Simulation summary

Calculations on beta-TiLi₂O₃ (No. 15) with G0W0@r2SCAN, with spin-orbit coupling where it matters, averaged at 300 K, over all directions yield a G0W0 avg. electron mass m* of 2.12 mₑ.

With r²SCAN, we obtain for MnLaSi₂ (No. 63) a magnetic moment per atom of 0.00 μB/atom. When it is measured, the net moment is 0.45 μB/atom (extrapolated to infinite field, at 4.2 K, by magnetic measurements, on a polycrystal).